Calculated properties

monoclinic AlBSb2 (C2/m)
functional: r²SCAN
DOS near E_F (about ±0.2 eV): 0.091 states/eV per atom

orthorhombic Fe3Ni5 (Pmm2)
functional: GGA-PBE
DOS near E_F (about ±0.2 eV): 0.989 states/eV per atom
spin polarization around the Fermi energy: -64.40 %
maximum spin magnetic moment on a single atom: 2.670 μ_B

tetragonal ordered Zr0.2Hf0.8N (I4/m)
functional: GGA-PBEsol
remark: doubtful
DOS near E_F (about ±0.2 eV): 0.303 states/eV per atom

Si4C (Cm)
functional: GFN1-xTB (tight binding)
DOS near E_F (about ±0.2 eV): 0.058 states/eV per atom

BiIn3PAs3 (Amm2), on the lattice of TlIn3PAs3
functional: GGA-PBE
DOS near E_F (about ±0.2 eV): 0.211 states/eV per atom

B20 MnSi
functional: GGA-PBE
DOS near E_F (about ±0.2 eV): 0.629 states/eV per atom
spin polarization around the Fermi energy: -43.52 %
maximum spin magnetic moment on a single atom: 0.968 μ_B
observed: ordered moment 0.4 μB (B20, for Mn, approximate, low-temperature helical phase)

GdN (Fm-3m), -4.5% biaxial strain in the (001) plane, other dimensions held
functional: GGA-PBEsol
DOS near E_F (about ±0.2 eV): 0.096 states/eV per atom
spin polarization around the Fermi energy: 42.07 %
maximum spin magnetic moment on a single atom: 6.800 μ_B
E_strain: 89.31 meV per atom
average in-plane stress (σ_xx + σ_yy)/2 (tensile > 0): -23.80 GPa
observed: GdN (Fm-3m): ordered moment 7 μB (film, 79.4 nm, for Gd, SQUID saturation magnetisation)

tetragonal TaSi2 (I4/mmm)
functional: GGA-PBEsol
DOS near E_F (about ±0.2 eV): 0.282 states/eV per atom
mean carrier speed at the Fermi energy: 7.567 10⁵ m/s

trigonal WSiC2 (P3m1), (0001) in-plane biaxial strain of +1.5%
functional: PBEsol+SOC
DOS near E_F (about ±0.2 eV): 0.254 states/eV per atom
mean carrier speed at the Fermi energy: 4.566 10⁵ m/s

Co3NiCu3In (P-6m2)
functional: GGA-PBEsol
DOS near E_F (about ±0.2 eV): 0.993 states/eV per atom
spin polarization around the Fermi energy: -62.56 %
maximum spin magnetic moment on a single atom: 1.463 μ_B

orthorhombic TaTi3Si4 (Pmmm)
functional: LAK
DOS near E_F (about ±0.2 eV): 0.527 states/eV per atom

B1 TiC, under 5 GPa
functional: AM05
DOS near E_F (about ±0.2 eV): 0.149 states/eV per atom
isotropically averaged Drude plasma energy: 3.590 eV
bulk resistivity × MFP, directional mean: 23.75 10⁻¹⁶ Ω m²

tetragonal MnSn2 (I4/mcm), (100) in-plane biaxial strain of -1.5%
functional: WC
DOS near E_F (about ±0.2 eV): 0.534 states/eV per atom
spin polarization around the Fermi energy: -32.35 %
maximum spin magnetic moment on a single atom: 2.247 μ_B
observed: unstrained MnSn2 (I4/mcm): ordered moment 2.33 μB (for Mn)

cubic NiSn (Pm-3m)
functional: WC
DOS near E_F (about ±0.2 eV): 0.558 states/eV per atom
mean carrier speed at the Fermi energy: 6.009 10⁵ m/s

monoclinic HfTaSe4 (P2/m), (100) in-plane biaxial strain of -1.2%
functional: PBE+D3(BJ)
DOS near E_F (about ±0.2 eV): 0.346 states/eV per atom
E_strain: 3.194 meV per atom
average in-plane stress (σ_xx + σ_yy)/2 (tensile > 0): -1.910 GPa

tetragonal KSbO2S (P4mm), shear strain of +6.75% between the [001] and [110] directions
functional: GGA-PBEsol
remark: doubtful
DOS near E_F (about ±0.2 eV): 0.302 states/eV per atom

cubic Ba2PdWO6 (Fm-3m)
functional: LDA
DOS near E_F (about ±0.2 eV): 0.313 states/eV per atom

Mo3Al (Pm-3n), on the lattice of V3Al
functional: AM05
DOS near E_F (about ±0.2 eV): 0.324 states/eV per atom

MoReS4 (R3m), at 3 GPa
functional: optB88-vdW
DOS near E_F (about ±0.2 eV): 0.700 states/eV per atom

orthorhombic WTaIrPt (Pmm2), under 8 GPa
functional: GGA-PBEsol
DOS near E_F (about ±0.2 eV): 0.633 states/eV per atom
mean carrier speed at the Fermi energy: 4.436 10⁵ m/s

hcp Cu
functional: r²SCAN
DOS near E_F (about ±0.2 eV): 0.309 states/eV per atom
mean carrier speed at the Fermi energy: 10.11 10⁵ m/s

Nb2Cr2CN (P4mm), -0.75% biaxial strain in the (001) plane
functional: GGA-PBEsol
DOS near E_F (about ±0.2 eV): 0.398 states/eV per atom
E_strain: 2.680 meV per atom
average in-plane stress (σ_xx + σ_yy)/2 (tensile > 0): -5.263 GPa

trigonal Zr2NbO6 (P-3m1), (0001) in-plane biaxial strain of +1%
functional: GGA-PBE
DOS near E_F (about ±0.2 eV): 0.665 states/eV per atom
E_strain: 1.711 meV per atom
average in-plane stress (σ_xx + σ_yy)/2 (tensile > 0): 2.507 GPa

trigonal AuGaS2 (P3m1)
functional: r²SCAN
DOS near E_F (about ±0.2 eV): 0.130 states/eV per atom